First-principles data

In the lab, PbZrO3 (Pbam) shows a volume of 14.25 Å³/atom (300 K, diffraction). Within DFT-HSE06, rhombohedral PZO (PbZrO3) (R-3c, rhombohedral) is found to have a volume of 14 Å³/atom.

Within DFT-PBEsol, RuAgF6 (P-31c) (at 10 GPa) is found to have a volume of 12 Å³/atom.

SO2Cl2 (Fdd2) was studied in HSE06+D3(BJ), where its volume equals 21 Å³/atom.

Within PET-OMat-S (machine-learned potential), cubic Hf2Mn6B (hafnium manganese boride) (Fm-3m, cubic) is found to have a volume of 13 Å³/atom.